Computed values

[HSE] AgSe6Br2 (space group P-1) (remark: the magnetic order is undecided): largest atom-resolved magnetic moment = 0.26 Bohr magnetons, J_s = 0.00 T
[r²SCAN] B₂FeMn (space group P2₁/m): largest atom-resolved magnetic moment = 2.17 Bohr magnetons, J_s = 1.48 T, magnitude of the spin polarization at the Fermi level = 17 %, energy change from FM to the most stable non-FM ordering = 59 meV per magnetic atom [measured: B2FeMn (alloy, Pnma): saturation moment per atom 0.6816 μB (magnetometry)]